Simulation summary

Compound	Symmetry	System	lab value	Functional	Remark	Result
(S2Cl3)2(SO4)	C2	-	-	r2SCAN+D4	-	mean atomic volume 22.3 A^3/atom
NH4Cl	P-43m	-	NH4Cl (sal ammoniac, Pm-3m): formation enthalpy -0.5431 eV/atom	GGA-PBE	-	E_form -0.61 eV atom⁻¹
BaCo2O3(CO3)	P-3	-	-	r2SCAN+U	-	net magnetization 0.00 μB/atom
Ta5In3	P4/mmm	-	-	GGA-PBE	-	net magnetization 0.00 μB/atom
Cs2CuMnBr6	Cmc21	-	-	r2SCAN+U+rVV10	-	net magnetization 0.40 μB/atom
Rb2NiPdF6	R-3m	-	-	r2SCAN+U	-	net magnetization 0.20 μB/atom
Mn3CrO8	P-3m1	-	-	r2SCAN+rVV10	-	mass density 5.17 g/cc; energy above the convex hull of competing phases 79 meV atom⁻¹; cohesive energy 5.12 eV atom⁻¹
Sr2ErRh2	Immm	-	-	r2SCAN meta-GGA	4f moments left out	net magnetization 0.00 μB/atom
MnNi2	I4/mmm	-	-	r2SCAN+rVV10	-	net magnetization 0.00 μB/atom
FeMo3S4	P-1	-	volume 16.79 Å³/atom (diffraction)	r2SCAN meta-GGA	-	mean atomic volume 17.0 A^3/atom
Co3Sc2F15	Pmm2	-	-	r2SCAN+U	-	highest magnetic moment on any atom 3.14 μB; μ_0M_s 0.00 T; ferromagnetic stabilization energy relative to the lowest competing magnetic order -130 meV per magnetic atom
SrPbMnO4	C2/m	-	-	r2SCAN+rVV10	-	mean atomic volume 12.9 A^3/atom
NaBiCu2O4	P4/nmm	-	-	r2SCAN meta-GGA	-	mean atomic volume 12.5 A^3/atom
NaUN2	C2/c	-	-	r2SCAN meta-GGA	-	mean atomic volume 14.7 A^3/atom
magnesium dimolybdate	R-3	-	-	r2SCAN meta-GGA	-	mass density 2.87 g/cc; energy above the convex hull of competing phases 15 meV atom⁻¹; cohesive energy 5.59 eV atom⁻¹
Ce2Ir5B2	R-3m	-	-	GGA-PBEsol	-	Hubbard-I promotion energy of an f electron into empty conduction states 1.0 eV
tetragonal SrTiO3	I4/mcm	-	-	DD-r2SCANH with spin-orbit coupling	-	difference between the lowest direct and fundamental band gaps (E_dir − Eg) in DD-r2SCANH 0.00 eV
PtCOCl2	P42/m	-	-	r2SCAN+D4	-	net magnetization 0.00 μB/atom
LiMnGa4	P42/mmc	-	-	r2SCAN meta-GGA	-	mass density 5.93 g/cc; energy above the convex hull of competing phases 70 meV atom⁻¹; cohesive energy 2.87 eV atom⁻¹; density of states at the Fermi level 0.28 per eV per atom
Mn3Se4	C2/m	transition: Curie	-	r2SCAN linear response, Monte Carlo	-	Curie temperature from linear response 538 K
BiAuTe2	R-3m	-	-	r2SCAN+rVV10	-	mass density 9.77 g/cc; energy above the convex hull of competing phases 97 meV atom⁻¹; cohesive energy 2.93 eV atom⁻¹; density of states at the Fermi level 0.36 per eV per atom
Ta4N5	I4/m	-	-	GGA-PBE	-	mass density 12.95 g/cc; energy above the convex hull of competing phases 38 meV atom⁻¹; cohesive energy 7.63 eV atom⁻¹; density of states at the Fermi level 0.17 per eV per atom
CuPN2	R-3m	-	-	r2SCAN meta-GGA	-	net magnetization 0.00 μB/atom
RbAlSiS4	I-4	-	-	r2SCAN+rVV10	-	E_form -1.24 eV atom⁻¹